Benchmark for Rb2Bi(IO3)5 (Aem2)

### Volume
| source | value | notes |
|---|---|---|
| lab | 17.37 Å³/atom | 298 K, diffraction |
| r2SCAN | 17.5 Å³/atom | calculated |
| r2SCANh | 17.43 Å³/atom | calculated |